C10H8Br2Fe [P21], at 1 GPa
functional: SCAN+rVV10
volume per atom: 10.5 Å³/atom
measured: C10H8Br2Fe (P21) at ambient pressure: volume = 11.53 Å³/atom (100 K, diffraction)

Cu2PbAs2 [I-42d]
functional: r²SCAN
volume per atom: 21.7 Å³/atom

15R-ZnS [R3m]
functional: r²SCAN
volume per atom: 19.6 Å³/atom
measured: volume = 19.85 Å³/atom (15-layer polytype, diffraction)

GeSe2 [P4_12_12]
functional: vdW-DF3-opt1
volume per atom: 26.0 Å³/atom

ordered Mg0.5Hg0.5Se [R3m]
functional: r²SCAN
volume per atom: 27.9 Å³/atom

C13H16Ru [P-1]
functional: PET-OMAD-S+D3(BJ) (machine-learned potential)
volume per atom: 7.9 Å³/atom
measured: volume = 8.54 Å³/atom (100 K, diffraction)

Hf3TiC2S2 [P-3m1], +1.2% isotropic strain within the (0001) plane
functional: r²SCAN
volume per atom: 14.5 Å³/atom

CdHg4Se3STe [C2221], +2% biaxial strain in the (010) plane
functional: PBEsol
volume per atom: 29.3 Å³/atom